Crystal, Space group, System, experiment, Method, Result
α-cristobalite SiO2, P41212, -, volume = 14.27 Å³/atom (diffraction), LDA, volume 13 Å³/atom
AuAlTi2O6, Pmm2, at 15 GPa, -, PBEsol, hole mass (harmonic mean over directions) 1.647 m_e
Ge2SbAlS5, -, "2D sheet, biaxial in-plane strain ε = -0.8%", -, GLLB-SC, computed band gap 0.8 eV
HfTiIr2Si4, Pm, -3% uniaxial strain along [010], -, r2SCAN, longest distance from Hf to its first shell of neighbours 2.993 Å; mean transverse strain 0.991 %
ordered W0.5Mo0.5N, Pmm2, +0.75% strain applied along the [100] axis, -, PBE, "density of states within about 0.2 eV of the Fermi level 0.538 states/eV per atom; mean Fermi velocity 5.306 10⁵ m/s; energy relative to the unstrained cell 0.916 meV/atom; uniaxial stress, positive in tension 3.840 GPa"
Ru3C, Cmcm, at 6 GPa, -, PBEsol, density of states within about 0.2 eV of the Fermi level 0.920 states/eV per atom
PbCdS2O6, Pm, +2% strain applied along the [001] axis, -, PET-OMAD-S (machine-learned potential), volume 14 Å³/atom
GeSi5C6, P31m, -, -, PBE0@PBE, computed smallest direct gap 3.864 eV
Co2CrVO6, C2, -, -, PBE+U, volume 10 Å³/atom
L10 NiFe, P4/mmm, +0.5% strain applied along the [100] axis, "unstrained Fe0.5Ni0.5 (alloy, Fm-3m): ordered moment = 2.6 μB (for Fe, neutron diffraction and magnetometry)", PBEsol, density of states within about 0.2 eV of the Fermi level 0.645 states/eV per atom; mean Fermi velocity 4.549 10⁵ m/s; spin polarisation near the Fermi level -32.68 %; largest spin moment on one atom 2.542 μB
Ge2SbInTe5, P3m1, "P3m1-ordered, unlike-pair fraction 10%", -, HSE06, computed band gap 0.0 eV
scandium orthoaluminate, R32, -, -, AM05, hole mass (harmonic mean over directions) 2.610 m_e